Computed values

| Compound | Space group | Method | Remark | Result | experiment |
|---|---|---|---|---|---|
| SrCaSi | Pnma | DFT-PBEsol | - | length of lattice vector a 7.972 Å; unit-cell edge length b 4.886 Å; c-axis length 9.006 Å | a = 8.108, b = 4.944, c = 9.17 Å (diffraction, on the paper's own axes) |
| RuCoPdNiSi8 | Cm | WC | doubtful: it includes the strain energy of another functional's geometry | formation enthalpy -0.40 eV per atom | - |